PET-OMat-S (machine-learned potential) predicts that triclinic Fe6PdPt3Ni4 [P1] has an enthalpy of formation of -0.11 eV per atom.

HSE gives trigonal Hf2TiSiC4 [P3m1] (P3m1 order with 10% unlike pairs) a relative energy vs. the P3m1 ordering with 20% heteroatomic pairs of -42.51 meV per atom.

GGA-PBEsol gives monoclinic Mo2WIr3AlGe2 [Pm] a cell volume per atom of 14.8 Å³/atom.

r²SCAN predicts that monoclinic CuSb [P21/m] (at 4 GPa) has a calculated bandgap energy of 0.00 eV.

PET-OMAD-S (machine-learned potential) predicts that trigonal MoWSi2C4 [P3m1] has an arithmetic mean of the Voigt and Reuss shear moduli of 86.44 GPa, a Hill-averaged Young's modulus of 230.1 GPa, a c11 of 341.9 GPa, a c12 of 150.9 GPa, a c13 of 151.5 GPa and a c33 of 469.8 GPa.

DFT-LDA predicts that rhombohedral MgPb4S5 [R-3m] has a calculated minimum direct energy gap of 0.555 eV.

r²SCAN gives monoclinic La2YCu3O6 [C2/m] (remark: doubtful) a hole conductivity effective mass (directional harmonic mean) of 2.022 m₀.

r²SCAN gives monoclinic tantalum diarsenide [C2/m] (-1% biaxial strain in the (001) plane) a lattice constant a of 9.274 angstrom, a lattice parameter b of 3.388 angstrom, a lattice constant c of 7.809 angstrom, a crystal density of 10.27 g/cc, an avg. NN distance r_NN of 2.588 angstrom and a minimum first-shell distance around Ta of 2.659 angstrom. In the lab, TaAs2 (C2/m) shows a = 9.329, b = 3.385, c = 7.753 Å (powder XRD, on the paper's own axes). In the lab, unstrained TaAs2 (NbAs2 type, C2/m) shows a density of 10.34 g/cm³ (X-ray density, X-ray diffraction).

r²SCAN gives tetragonal Ta4AlPb [I422] an enthalpy of formation of 0.27 eV per atom.

HSE predicts that tetragonal Co2NiAl [P4/mmm] has a net spin moment of 0.84 μB/atom.

r²SCAN gives tetragonal V4CrRu [P4/mmm] an enthalpy of formation of -0.21 eV per atom.

r2SCAN+rVV10 predicts that Sr2CdO2I2 [C2/m] has a cell volume per atom of 25.4 Å³/atom.